mercury(II) telluride [P6₃mc] by Stillinger-Weber (force field) (remark: without LO-TO splitting) => highest Γ-point phonon frequency 171 1/cm [lab value: HgTe (zinc blende, F-43m): highest zone-centre phonon 116 cm⁻¹ (film, 1.5 K, resonant Raman scattering)]